Simulation summary

* MoAl [Cmmm], +1.5% uniaxial strain along [100]: DFT-r2SCAN (remark: doubtful) Fermi-surface average of v_F 6.395 10⁵ m/s, ΔE vs. the undeformed cell 2.122 meV atom⁻¹
* W3NbS8 [Pmm2], -1.2% uniaxial strain along [001]: PBE+D3(BJ) lattice constant a 3.200 Å, lattice parameter b 11.99 Å, unit-cell edge length c 5.467 Å, theoretical density 7.132 g cm⁻³, average nearest-neighbour interatomic distance 2.407 Å, min. S–1NN distance 2.397 Å
* LaBrCl2 [Pm]: DFT-PBEsol theoretical bandgap 3.66 eV
* HfSnS2Se2, sheet: DFT-r2SCAN ionization potential 6.26 eV
* TlZnLa [P6_3/mmc]: DFT-PBEsol D(E) averaged from about 0.2 eV below to about 0.2 eV above E_F 0.643 states/eV per atom
* BiSbSe4 [Cmcm]: DFT-r2SCAN electron effective mass 0.97 m_0
* cesium hexafluoroarsenate [R-3], on the lattice of CsSbF6: DFT-PBE average nearest-neighbour interatomic distance 1.979 Å, mean bond length between the As site and its 6 nearest neighbours 1.791 Å
* BiRbO2 [R-3m]: DFT-r2SCAN average volume per atom 18.6 Å³ per atom
* L12 Ni3Pt, at 2 GPa: DFT-PBE average volume per atom 12.1 Å³ per atom
* Sn3HfO8 [Pmmm]: GLLB-SC electron effective mass 0.31 m_0
* ZrN [P63/mmc], -0.5% uniaxial strain along [0001]: rev-vdW-DF2 average volume per atom 12.1 Å³ per atom; vs experimental value: unstrained ZrN (Fm-3m): volume 11.99 Å³/atom (diffraction)
* Pb2BiTaO6 [Fm-3m]: DFT-r2SCAN formation energy per atom -1.75 eV per atom
* ordered Hf0.5Ti0.5I4 [P2], +1% uniaxial strain along [100]: PBE+D3(BJ) distance from titanium to the furthest atom in its first coordination sphere 2.950 Å, average strain perpendicular to the loading direction -0.217 %
* Ag3Na3Au2Se4 [Cm]: RPBE (remark: doubtful) reciprocal of the direction-averaged inverse hole effective mass 0.427 m_0
* cubic rubidium hexaiodostannate, -1.2% biaxial strain in the (001) plane: DFT-PBE theoretical density 4.208 g cm⁻³, average nearest-neighbour interatomic distance 3.179 Å, min. I–1NN distance 2.897 Å, distance from iodine to the furthest atom in its first coordination sphere 2.911 Å, strain perpendicular to the (001) plane 1.395 %
* InAlSb2 [P3m1], -1% biaxial strain in the (0001) plane: DFT-PBEsol strain perpendicular to the (0001) plane 0.599 %
* MoTiS4 [P-6m2]: GFN1-xTB (tight binding) (remark: doubtful: it relaxed to a cell whose proportions differ from the given one's by over 8%) elastic constant C33 80.28 GPa, elastic constant C44 3.81 GPa, polycrystalline Poisson's ratio ν (Hill average) 0.345
* Cu3PAs [Pmm2]: PET-OMat-S (machine-learned potential) bulk modulus 86 GPa
* Nb4CN2 [I4/mmm], +1.5% biaxial strain in the (001) plane: DFT-PBE D(E) averaged from about 0.2 eV below to about 0.2 eV above E_F 0.478 states/eV per atom, ΔE vs. the undeformed cell 9.813 meV atom⁻¹, mean biaxial stress (tension positive) 8.454 GPa
* In5CuSe8 [F-43m]: DFT-r2SCAN average volume per atom 25.5 Å³ per atom
* tetragonal SrTiO3 [I4/mcm]: DFT-r2SCAN ⟨ε_∞⟩ 5.644, long-wavelength refractive index n_∞ averaged over polarisation directions 2.376; vs experimental value: SrTiO3 (Pm-3m): electronic permittivity 6.2 (square of refractive index), refractive index 2.4028 (at 600 nm)
* ordered Mg0.25Cd0.5Zn0.25O [P3m1]: r²SCAN+D3(BJ) electron effective mass 0.17 m_0
* ZrRu3C [Pm-3m], at 6 GPa: PBE+rVV10L D(E) averaged from about 0.2 eV below to about 0.2 eV above E_F 0.294 states/eV per atom
* β-cristobalite silica [I-42d], +0.5% biaxial strain in the (001) plane: DFT-PBE lattice constant a 5.067 Å, unit-cell edge length c 7.368 Å, theoretical density 2.110 g cm⁻³, average nearest-neighbour interatomic distance 1.626 Å, min. Si–1NN distance 1.626 Å, distance from silicon to the furthest atom in its first coordination sphere 1.626 Å; vs experimental value: unstrained SiO2 (amorphous, fused quartz fiber): density 2.2 g/cm³; unstrained SiO2 (β-cristobalite, I-42d): a = 5.07, c = 7.17 Å